Calculated properties

Formula	Symmetry	System	Theory	Volume per atom [Å³ per atom]	measured
CrMoO6	Imma	at 4.5 GPa	DFT (PBEsol)	12.8	-
MgCu2	Fd-3m	-	DFT (PBEsol)	13.9	volume = 14.42 Å³/atom (diffraction)